With HSE06+D3, we obtain for Li2SrGeS4 [I-42m, no. 121] a calculated Eg^dir of 3.19 eV, a calculated band-gap energy (incl. SOC) of 3.19 eV, a ρ of 3.17 g cm⁻³ and a formation energy with respect to competing phases of -47 meV atom⁻¹. In the lab, Li2SrGeS4 (I-42m) shows a band gap of 3.75 eV (tetragonal), a band gap of 3.75 eV (powder, optical absorption edge) and a density of 3.027 g/cm³ (tetragonal, X-ray density).